Simulation summary

compound	space group	case	functional	result	observed
ordered Mg<sub>0.25</sub>Zn<sub>0.75</sub>O	Pmn2<sub>1</sub>	temperature: 300	r2SCAN	κ<sub>ph</sub> ∥ c (300 K, BTE, r2SCAN) 30.55 W m-1 K-1	-
Ga2Si2O7	P-1	temperature: 300	r2SCAN	κ<sub>ph</sub> ∥ c (300 K, BTE, r2SCAN) 14.59 W m-1 K-1; r2SCAN isotope effect P = (κ<sub>pure</sub> − κ<sub>nat</sub>)/κ<sub>nat</sub> on the lattice thermal conductivity at room temperature 0.65 %	-
Al<sub>5</sub>Sb<sub>3</sub>Te<sub>3</sub>	Cm	temperature: 300	r2SCAN	κ<sub>ph</sub> ∥ c (300 K, BTE, r2SCAN) 10.06 W m-1 K-1	-
ordered Ga<sub>0.5</sub>Al<sub>0.5</sub>Sb	I-42d	temperature: 300	r²SCAN+rVV10	κ<sub>ph</sub> ∥ c (300 K, BTE, r2SCAN) 39.77 W m-1 K-1	-
Mg3ZnTe4	I-42m	temperature: 300	r2SCAN	κ<sub>ph</sub> ∥ c (300 K, BTE, r2SCAN) 12.04 W m-1 K-1; r2SCAN isotope effect P = (κ<sub>pure</sub> − κ<sub>nat</sub>)/κ<sub>nat</sub> on the lattice thermal conductivity at room temperature 3.6 %	-
ordered BeTe<sub>0.6</sub>Se<sub>0.4</sub>	C2	temperature: 300	r2SCAN	κ<sub>ph</sub> ∥ c (300 K, BTE, r2SCAN) 35.81 W m-1 K-1; r2SCAN isotope effect P = (κ<sub>pure</sub> − κ<sub>nat</sub>)/κ<sub>nat</sub> on the lattice thermal conductivity at room temperature 41.64 %	-
Ca5CdO6	C2/m	temperature: 300	r2SCAN	κ<sub>ph</sub> ∥ c (300 K, BTE, r2SCAN) 8.62 W m-1 K-1	-
spinel CdIn<sub>2</sub>O<sub>4</sub>	Fd-3m	temperature: 300	r2SCAN	κ<sub>ph</sub> ∥ c (300 K, BTE, r2SCAN) 16.56 W m-1 K-1	-
ZnAlON	P3m1	temperature: 300	r2SCAN	κ<sub>ph</sub> ∥ c (300 K, BTE, r2SCAN) 44.72 W m-1 K-1	-
chalcopyrite CdSiP<sub>2</sub>	-	temperature: 300, grain: 1	r2SCAN	κ<sub>ph</sub> ∥ c (300 K, BTE, r2SCAN) 12.22 W m-1 K-1	thermal conductivity = 13.6 W/(m K) (295 K)
Ga<sub>2</sub>Te<sub>2</sub>Se	Cc	temperature: 300	r²SCAN+rVV10	κ<sub>ph</sub> ∥ c (300 K, BTE, r2SCAN) 3.84 W m-1 K-1	-
Cd<sub>3</sub>Te<sub>2</sub>Se	Imm2	temperature: 300	r²SCAN+rVV10	κ<sub>ph</sub> ∥ c (300 K, BTE, r2SCAN) 3.96 W m-1 K-1	-
Ga4GeSb2Te	I-4	temperature: 300	r²SCAN+rVV10	κ<sub>ph</sub> ∥ c (300 K, BTE, r2SCAN) 12.01 W m-1 K-1	-
CuMgInTe<sub>3</sub>	C222<sub>1</sub>	temperature: 300	r²SCAN+rVV10	κ<sub>ph</sub> ∥ c (300 K, BTE, r2SCAN) 7.08 W m-1 K-1	-
TmAgTe2	P3m1	temperature: 300	r2SCAN	κ<sub>ph</sub> ∥ c (300 K, BTE, r2SCAN) 0.64 W m-1 K-1	-
K2GeSi6O15	P-1	temperature: 300	r2SCAN	κ<sub>ph</sub> ∥ c (300 K, BTE, r2SCAN) 2.10 W m-1 K-1	-
Zn3Ga2Se6	Cm	temperature: 300, grain: 20	r2SCAN	κ<sub>ph</sub> ∥ c (300 K, BTE, r2SCAN) 7.19 W m-1 K-1	-
rhombohedral Al<sub>4</sub>C<sub>3</sub>	-	temperature: 300, grain: 1	r2SCAN	κ<sub>ph</sub> ∥ c (300 K, BTE, r2SCAN) 28.26 W m-1 K-1	-
Ti(CO<sub>3</sub>)<sub>2</sub>	Pa-3	temperature: 300	r2SCAN	κ<sub>ph</sub> ∥ c (300 K, BTE, r2SCAN) 1.35 W m-1 K-1	-
2H-WSe<sub>2</sub>	P6<sub>3</sub>/mmc	temperature: 300	r²SCAN+rVV10	κ<sub>ph</sub> ∥ c (300 K, BTE, r2SCAN) 2.73 W m-1 K-1	thermal conductivity = 2.2 W/(m K) (along c, 295 K, time-domain thermoreflectance)
NdMoO<sub>4</sub>	P2<sub>1</sub>/c	temperature: 300	r2SCAN	κ<sub>ph</sub> ∥ c (300 K, BTE, r2SCAN) 2.70 W m-1 K-1	-
ZrO2	P42/nmc	temperature: 300	r2SCAN	κ<sub>ph</sub> ∥ c (300 K, BTE, r2SCAN) 4.28 W m-1 K-1	thermal conductivity = 2.3 W/(m K) (TZP ceramic)
ordered Ga<sub>0.5</sub>Al<sub>0.5</sub>N	Pna2<sub>1</sub>	temperature: 300	r2SCAN	κ<sub>ph</sub> ∥ c (300 K, BTE, r2SCAN) 111.11 W m-1 K-1	-
TiSn<sub>2</sub>O<sub>4</sub>	P4<sub>2</sub>/mbc	temperature: 300	r2SCAN	κ<sub>ph</sub> ∥ c (300 K, BTE, r2SCAN) 5.68 W m-1 K-1	-
ordered MgSe<sub>0.2</sub>S<sub>0.8</sub>	I4/m	temperature: 300	r²SCAN+rVV10	κ<sub>ph</sub> ∥ c (300 K, BTE, r2SCAN) 7.82 W m-1 K-1	-
Cu2InBS4	I-42m	temperature: 300	r2SCAN	κ<sub>ph</sub> ∥ c (300 K, BTE, r2SCAN) 4.86 W m-1 K-1	-
AgMg<sub>2</sub>GaSe<sub>4</sub>	Pmn2<sub>1</sub>	temperature: 300	r2SCAN	κ<sub>ph</sub> ∥ c (300 K, BTE, r2SCAN) 2.13 W m-1 K-1	-
Li<sub>2</sub>MgF<sub>4</sub>	P4<sub>1</sub>22	temperature: 300	r²SCAN+rVV10	κ<sub>ph</sub> ∥ c (300 K, BTE, r2SCAN) 5.66 W m-1 K-1	-
LaRhTeO6	P312	temperature: 300	r²SCAN+rVV10	κ<sub>ph</sub> ∥ c (300 K, BTE, r2SCAN) 7.01 W m-1 K-1	-
La<sub>2</sub>Hf<sub>2</sub>O<sub>7</sub> pyrochlore	-	temperature: 300	r2SCAN	κ<sub>ph</sub> ∥ c (300 K, BTE, r2SCAN) 2.96 W m-1 K-1; r2SCAN isotope effect P = (κ<sub>pure</sub> − κ<sub>nat</sub>)/κ<sub>nat</sub> on the lattice thermal conductivity at room temperature 0.07 %	-
Ge2Te3	C2/c	temperature: 300	r²SCAN+rVV10	κ<sub>ph</sub> ∥ c (300 K, BTE, r2SCAN) 0.40 W m-1 K-1	-
BeZnSi<sub>2</sub>P<sub>4</sub>	I-42m	temperature: 300	r2SCAN	κ<sub>ph</sub> ∥ c (300 K, BTE, r2SCAN) 41.18 W m-1 K-1	-